hybrid DFT (HSE06) predicts that Cs3In2I5 (space group C2/m) has a V/N of 52.7 A^3/atom.
PET-OMAD-S (machine-learned potential) predicts that MoTaSi$_{2}$As$_{2}$ (space group No. 99) has a V/N of 15.4 A^3/atom.
HSEsol gives Pt$_{3}$Au$_{2}$La (space group No. 65) a V/N of 19.1 A^3/atom.
PET-OMAD-S (machine-learned potential) predicts that rock-salt SnAs (space group No. 225) (remark: without LO-TO splitting) has a maximum zone-center phonon frequency (no LO-TO splitting) of 95 1/cm.
hybrid DFT (HSE06) predicts that VCsN$_{2}$ (space group No. 227) has a calculated minimum direct band gap of 1.317 eV.
DFT (r2SCAN) gives AlY$_{2}$LaC (space group No. 123) a V/N of 25.1 A^3/atom.
DFT (PBEsol) gives AlZn$_{2}$Sr$_{2}$ (space group No. 71) an E$_{form}$ of -0.22 eV per atom.
Experimentally, AlCo2Ta (Fm-3m) has a saturation moment per atom of 0.375 μB. DFT (PBEsol) gives Heusler AlCo$_{2}$Ta a net magnetization of 0.49 μB/atom.
MACE-MPA-0 (machine-learned potential) gives Ga$_{6}$ScMg (space group No. 123) (remark: without LO-TO splitting) a maximum zone-center phonon frequency (no LO-TO splitting) of 227 1/cm.
HISS predicts that AcF$_{2}$I (space group No. 164) has a calculated E$_{gap}$ of 5.82 eV.
DFT (r2SCAN) predicts that HfAuZnIn (space group F-43m) has an electron mean free path λ (300 K) of 4.367 nm.
DFT (PBEsol) gives In3GaAlN5 (space group R3m) a V/N of 13.6 A^3/atom.